First-principles data

Cd3S2Se (C2/m), -1.2% biaxial strain in the (001) plane; PET-MAD-S 1.6 (machine-learned potential); volume 20.8 Å³ per atom
Nb5Si3 (I4/mcm, No. 140), +2% (001) biaxial strain; DFT-PBEsol; volume 16.2 Å³ per atom; vs experimental value: unstrained Nb5Si3 (I4/mcm): volume 16.03 Å³/atom (diffraction)